Simulation summary

Formula, Space group, Theory, Result, measured
BaCeO3, Pm-3m, HSE06, calculated lowest direct bandgap 4.52 eV, BaCeO3 (Pnma): band gap 4.1 eV (optical absorption)
Bi(CO3)F, P-6m2, r²SCAN, calculated lowest direct bandgap 4.04 eV; calculated band-gap energy (incl. SOC) 2.57 eV, -
Ca2HgAs2, Cmc21, HSE06, calculated lowest direct bandgap 0.93 eV, -
Li4Ba3CaAs4, P6_3/mmc, r²SCAN, calculated lowest direct bandgap 1.09 eV, -
Ba2Mn2SbAsF2, Pmma, HSE06, calculated lowest direct bandgap 1.73 eV, -
NaLaMgWO6, P2_1, HSE06, calculated lowest direct bandgap 4.84 eV, -
BeVO2(PO4), P1, LDA, calculated lowest direct bandgap 3.20 eV, -
NaScCl4, P2/m, HSE06+D3, calculated lowest direct bandgap 4.70 eV; volumetric mass density 2.44 g/cm3, -
Cs2ZnOs(CN)6, Fm-3m, HSE06, calculated lowest direct bandgap 5.73 eV, -
CsB(OH)4·2H2O, P-42_1c, HSE06, calculated lowest direct bandgap 6.98 eV, -
PbZrS3, Pnma, HSE06, calculated lowest direct bandgap 1.68 eV; calculated band-gap energy (incl. SOC) 1.45 eV, -
KH2SI, Pmma, HSE06, calculated lowest direct bandgap 4.96 eV, -
Cs3Na2LiSb2, P6_3/mmc, r²SCAN, calculated lowest direct bandgap 0.94 eV, -
Sr2FeRuO4, I4/mmm, HSE06, calculated lowest direct bandgap 1.31 eV, -
BaUO2Br5F, P1, HSE06, calculated lowest direct bandgap 2.93 eV, -
Na7Lu3Ti2O12, C2/m, HSE06, calculated lowest direct bandgap 4.48 eV; volumetric mass density 5.54 g/cm3, -
LiIrS2, Fd-3m, r²SCAN, calculated lowest direct bandgap 1.54 eV, -
Ga4Ge3O12, C2/m, HSE06, calculated lowest direct bandgap 3.94 eV, -
InGa2Se3, C2/c, HSE06, calculated lowest direct bandgap 1.61 eV, -
Ca6P3N, R3, r²SCAN, calculated lowest direct bandgap 1.93 eV, -
Mg5ScAl7Si5N18, P1, HSE06, calculated lowest direct bandgap 4.74 eV, -
K2NaScO3, Cmme, HSE06, calculated lowest direct bandgap 4.41 eV, -
BiCl3, P6_3/m, HSE06, calculated lowest direct bandgap 4.33 eV, -
Cs4UO5, I4/m, HSE06, calculated lowest direct bandgap 3.48 eV, -
Tl2CdSiTe4, I-42m, r²SCAN+rVV10, calculated lowest direct bandgap 0.91 eV, -
CaPa2N4, Fd-3m, HSE06, calculated lowest direct bandgap 3.58 eV; calculated band-gap energy (incl. SOC) 3.19 eV, -
LiCuSn4Te5, I-4, HSE06, calculated lowest direct bandgap 0.64 eV, -
CuScTe2, R3m, HSE06, calculated lowest direct bandgap 1.55 eV; volumetric mass density 5.67 g/cm3, -
Ba2CdTeO6, Fm-3m, r²SCAN+rVV10, calculated lowest direct bandgap 1.94 eV, "Ba2CdTeO6 (I4/m): band gap 3.3 eV (powder, diffuse reflectance)"
SnI3Cl3, P-1, HSE06, calculated lowest direct bandgap 2.40 eV, -
La2Ti2O7, Cmc21, HSE06, calculated lowest direct bandgap 4.62 eV, La2Ti2O7 (P21): optical gap 4.0 eV
SrAl2P2, R-3m, PBE, calculated lowest direct bandgap 1.29 eV, -